With r²SCAN, we obtain for La₂Lu₅Pd₄ (I4/mmm, no. 139) an average volume per atom of 24 Å³ per atom.

With r²SCAN, we obtain for Pd₃CuIn₄ (Im-3m, no. 229) an average volume per atom of 17 Å³ per atom.

Calculations on CuMg(SO4)2 (P21/c) with r2SCAN+U yield an average volume per atom of 12 Å³ per atom.

Calculations on Cs₉Sc(BO₃)₄ (C2, no. 5) with r²SCAN yield an average volume per atom of 23 Å³ per atom.

Calculations on HgAsP (Pna2₁, no. 33) with r²SCAN yield an average volume per atom of 25 Å³ per atom.

Calculations on CsLiSi₂Te₃ (R3, no. 146) with PBEsol yield an average volume per atom of 34 Å³ per atom.

Calculations on HfZr₅Ni₃ (Fmmm, no. 69) with r²SCAN yield an average volume per atom of 18 Å³ per atom.

Calculations on Be2Ti3O8 (C2/m) with r2SCANh yield an average volume per atom of 9 Å³ per atom.

With r2SCAN+rVV10, we obtain for Cs₂AgSbSe₄ (Fddd, no. 70) an average volume per atom of 35 Å³ per atom.

Calculations on YRuWO₆ (Pna2₁, no. 33) with r²SCAN yield an average volume per atom of 12 Å³ per atom.

Calculations on Ir₂WO₆ (P4₂/mnm, no. 136) with r2SCAN+U yield an average volume per atom of 11 Å³ per atom.

Calculations on Sc2BS (R-3m) with r²SCAN yield an average volume per atom of 16 Å³ per atom.

With r2SCAN+rVV10, we obtain for MgP₄Te (Pc, no. 7) an average volume per atom of 25 Å³ per atom.

Calculations on Fe₃Co₄ (I4/mmm, no. 139) with r²SCAN yield an average volume per atom of 11 Å³ per atom.

With HSE06+D3, we obtain for Ga₂As₂H₂ICl (P3m1, no. 156) an average volume per atom of 22 Å³ per atom.

With r2SCAN+rVV10, we obtain for Nd₄SbTe₃ (Pm-3m, no. 221) an average volume per atom of 32 Å³ per atom.

With r²SCAN, we obtain for Ni₂Cu₂H₃ (Cmmm, no. 65) an average volume per atom of 7 Å³ per atom.

With r²SCAN, we obtain for MnNi₄Al₂Si (R-3m, no. 166) an average volume per atom of 12 Å³ per atom.

With r²SCAN, we obtain for TiC (P6₃/mmc, no. 194) an average volume per atom of 10 Å³ per atom. In experiments on TiC (Fm-3m), the volume is 10.13 Å³/atom (diffraction).

Calculations on LiMnF₃ (P3c1, no. 158) with r2SCAN+U yield an average volume per atom of 11 Å³ per atom.

With r2SCAN+rVV10, we obtain for β-SbBr₃ an average volume per atom of 33 Å³ per atom. In the lab, it shows a volume of 34.31 Å³/atom (diffraction).

With r²SCAN, we obtain for Sc₂TiCN₂ (I4/mmm, no. 139) an average volume per atom of 11 Å³ per atom.

With r²SCAN, we obtain for KTlRe₂O₈ (P1, no. 1) an average volume per atom of 18 Å³ per atom.

Calculations on BaAgP3 (R-3m) with LDA yield an average volume per atom of 24 Å³ per atom.

With HSE06, we obtain for CaMo2O7 (P21) an average volume per atom of 19 Å³ per atom.

With r²SCAN, we obtain for SrHg₃B₄O₁₀ (P1, no. 1) an average volume per atom of 14 Å³ per atom.

With r²SCAN, we obtain for FeNi₂ (Cmmm, no. 65) an average volume per atom of 11 Å³ per atom.

Calculations on β-MgMoO₄ with r2SCAN+U yield an average volume per atom of 13 Å³ per atom. When it is measured, the volume is 13.23 Å³/atom (293 K, diffraction).

Calculations on Rb4Zn7Pb6Sb10 (R3c) with HSE06 yield an average volume per atom of 32 Å³ per atom.

With HSEsol, we obtain for CsSn3SiB7N7F11 (P1) an average volume per atom of 15 Å³ per atom.

With r²SCAN, we obtain for Ba2PbSc2S6 (C2/c) an average volume per atom of 25 Å³ per atom.

With r²SCAN, we obtain for BaSO4 (Pnma) an average volume per atom of 15 Å³ per atom. Measurements on it find a volume of 14.45 Å³/atom (diffraction).